tetragonal HfO2, external pressure of 9 GPa | PET-OMat-S+D3(BJ) (machine-learned potential) (remark: without LO-TO splitting) | maximum zone-center phonon frequency (no LO-TO splitting): 697 1/cm [experiment: HfO2 (P21/c) at ambient pressure: highest zone-centre phonon = 773 cm⁻¹ (Raman scattering)]
YGaO3 [No. 155], at the lattice parameters of YAlO3 | DFT-PBE (remark: without LO-TO splitting) | maximum zone-center phonon frequency (no LO-TO splitting): 659 1/cm
AgTaS3 [No. 161] | DFT-PBE (remark: without LO-TO splitting) | maximum zone-center phonon frequency (no LO-TO splitting): 441 1/cm
BiInSe3, sheet, -1.6% biaxial strain in its plane | DFT-PBE (remark: without LO-TO splitting) | maximum zone-center phonon frequency (no LO-TO splitting): 195 1/cm
YScAlN3 [No. 44] | DFT-PBE (remark: without LO-TO splitting) | maximum zone-center phonon frequency (no LO-TO splitting): 590 1/cm
CsBiF4 [No. 166] | DFT (LDA) (remark: without LO-TO splitting) | maximum zone-center phonon frequency (no LO-TO splitting): 445 1/cm
FePtNi [No. 156] | EAM (force field) (remark: without LO-TO splitting) | maximum zone-center phonon frequency (no LO-TO splitting): 275 1/cm
Sc5SbSe4Te5 [No. 8] | MACE-MPA-0 (machine-learned potential) (remark: without LO-TO splitting) | maximum zone-center phonon frequency (no LO-TO splitting): 260 1/cm
In2O3 [No. 60] | DFT-PBE (remark: without LO-TO splitting) | maximum zone-center phonon frequency (no LO-TO splitting): 577 1/cm [experiment: In2O3 (cubic bixbyite, Ia-3): highest zone-centre phonon = 636.2 cm⁻¹ (single crystal, 10 K, Raman spectroscopy)]
Ca3PF3 [Pm-3m] | SevenNet-0 (machine-learned potential) (remark: without LO-TO splitting) | maximum zone-center phonon frequency (no LO-TO splitting): 388 1/cm
HfNb2CN2 [No. 107] | MACE-MPA-0 (machine-learned potential) (remark: without LO-TO splitting) | maximum zone-center phonon frequency (no LO-TO splitting): 573 1/cm
WGeSiO6 [No. 3] | CHGNet 0.3.0 (machine-learned potential) (remark: doubtful: it relaxed to a cell whose proportions differ from the given one's by over 8%; without LO-TO splitting) | maximum zone-center phonon frequency (no LO-TO splitting): 957 1/cm
Sc2YAl2N5 [No. 166] | DFT-PBEsol (remark: without LO-TO splitting) | maximum zone-center phonon frequency (no LO-TO splitting): 703 1/cm
SnSi7 [No. 215] | DFT-PBE (remark: without LO-TO splitting) | maximum zone-center phonon frequency (no LO-TO splitting): 472 1/cm
LuYAl2O6 [No. 44] | DFT-PBE (remark: without LO-TO splitting) | maximum zone-center phonon frequency (no LO-TO splitting): 732 1/cm
MgPb [Pmma], +1.5% biaxial strain in the (001) plane | DFT-PBE (remark: without LO-TO splitting) | maximum zone-center phonon frequency (no LO-TO splitting): 156 1/cm
Sn2SSe, two-dimensional crystal | DFT-r2SCAN (remark: without LO-TO splitting) | maximum zone-center phonon frequency (no LO-TO splitting): 283 1/cm
Al3PAs2 [No. 156], external pressure of 2 GPa | DFT-PBEsol (remark: without LO-TO splitting) | maximum zone-center phonon frequency (no LO-TO splitting): 438 1/cm
CdZnSSe [No. 26], -1.2% [010] uniaxial strain | DFT-PBEsol (remark: without LO-TO splitting) | maximum zone-center phonon frequency (no LO-TO splitting): 284 1/cm
Sc2SnSiO7 [Cm] | MACE-MPA-0+D3(BJ) (machine-learned potential) (remark: without LO-TO splitting) | maximum zone-center phonon frequency (no LO-TO splitting): 1003 1/cm
NbP [I41md], at 4 GPa | DFT-PBE (remark: without LO-TO splitting) | maximum zone-center phonon frequency (no LO-TO splitting): 392 1/cm [experiment: NbP (non-centrosymmetric body-centred tetragonal (NbAs type), I41md) at ambient pressure: highest zone-centre phonon = 389.2 cm⁻¹ (single crystal, 300 K, polarized micro-Raman)]
B3ScAl2N6 [No. 157] | PET-MAD-S 1.6 (machine-learned potential) (remark: without LO-TO splitting) | maximum zone-center phonon frequency (no LO-TO splitting): 1069 1/cm
Zn3S2Se [No. 119] | MACE-MPA-0 (machine-learned potential) (remark: without LO-TO splitting) | maximum zone-center phonon frequency (no LO-TO splitting): 297 1/cm
BP [No. 216], at the lattice parameters of BAs | DFT-r2SCAN (remark: without LO-TO splitting) | maximum zone-center phonon frequency (no LO-TO splitting): 695 1/cm [experiment: unstrained BP (zinc blende, F-43m): highest zone-centre phonon = 794 cm⁻¹ (300 K, Raman scattering)]
Al4B4N5As3 [No. 156] | MACE-MPA-0 (machine-learned potential) (remark: without LO-TO splitting) | maximum zone-center phonon frequency (no LO-TO splitting): 1058 1/cm
Mo3InTe3 [No. 176], +1% [11-20] uniaxial strain | DFT-PBE (remark: without LO-TO splitting) | maximum zone-center phonon frequency (no LO-TO splitting): 268 1/cm
BaCl2 [No. 189], -1.5% [11-20] uniaxial strain | DFT-PBEsol (remark: without LO-TO splitting) | maximum zone-center phonon frequency (no LO-TO splitting): 223 1/cm
Nb2ZrC [P63/mmc] | PET-OMat-S (machine-learned potential) (remark: without LO-TO splitting) | maximum zone-center phonon frequency (no LO-TO splitting): 587 1/cm
KLaHf2O6 [No. 38] | MACE-MPA-0 (machine-learned potential) (remark: without LO-TO splitting) | maximum zone-center phonon frequency (no LO-TO splitting): 763 1/cm
La2ScYO6 [No. 14] | MACE-MPA-0 (machine-learned potential) (remark: without LO-TO splitting) | maximum zone-center phonon frequency (no LO-TO splitting): 599 1/cm
MoS2, two-dimensional crystal, -0.8% in-plane uniaxial strain perpendicular to the shortest lattice vector | REBO (force field) (remark: without LO-TO splitting) | maximum zone-center phonon frequency (no LO-TO splitting): 503 1/cm
GaAlAsSb [No. 156] | PET-OMat-S (machine-learned potential) (remark: without LO-TO splitting) | maximum zone-center phonon frequency (no LO-TO splitting): 312 1/cm